First-principles data

Task: estimate the PET-MAD-S 1.6 (machine-learned potential) result for GaAl2NP2 (space group P3m1, #156) (remark: without LO-TO splitting).
Answer: maximum zone-center phonon frequency (no LO-TO splitting) 599 cm-1

Measurements on LiGaO2 (Pna21) find a volume of 10.75 Å³/atom (diffraction).
Task: estimate the vdW-DF-cx result for LiGaO2 (space group Cmmm).
Answer: V/N 11.5 Å^3/atom

Q: What does PBE0@PBE give for ordered Si0.5Ge0.5O2 (space group P1, #1)?
A: The computed E_gap is 7.12 eV.

Q: What does PBEsol give for ordered Sn0.5Ge0.5 (space group F-43m, #216) (P = 4 GPa)?
A: The V/N is 26.7 Å^3/atom.

Q: What does PBE give for Nb3MoN4 (space group P-6m2)?
A: The D_calc is 8.322 g/cc, the average nearest-neighbor distance is 2.216 Å, the lattice parameter a is 2.947 Å, the cell parameter along the c axis is 11.43 Å and the mean bond length between the Mo site and its 6 nearest neighbours is 2.193 Å.

Task: estimate the Tersoff (force field) result for GeSi2 (space group P-3m1, #164) (remark: without LO-TO splitting).
Answer: maximum zone-center phonon frequency (no LO-TO splitting) 519 cm-1

Experiment gives ZnO (wurtzite, P63mc) a band gap of 3.37 eV (bulk).
Q: What does HSE06@PBE give for ZnO (space group P42/mnm)?
A: The computed Eg (direct) is 2.536 eV.

Q: What does PBEsol give for a free-standing 2D crystal of Al6Se5S (isotropic in-plane strain of +0.5%)?
A: The ionization energy is 5.93 eV.

Q: What does r²SCAN give for KSrZrNbO6 (space group P4/nmm, #129)?
A: The computed E_gap is 1.39 eV.

Q: What does PBE give for MgFeSe2 (space group Cm)?
A: The mean bond length between the Fe site and its 4 nearest neighbours is 2.483 Å.

Task: estimate the MACE-MPA-0 (machine-learned potential) result for CoCu3Al3 (space group Imm2, #44) (biaxially strained by +2.25% in the (100) plane).
Answer: V/N 13.1 Å^3/atom

Q: What does rev-vdW-DF2 give for ordered NiS0.5Se0.5 (space group P4mm, #99)?
A: The D_calc is 5.572 g/cc, the average nearest-neighbor distance is 2.241 Å, the lattice parameter a is 3.743 Å, the cell parameter along the c axis is 4.859 Å and the mean bond length between the Ni site and its 8 nearest neighbours is 2.461 Å.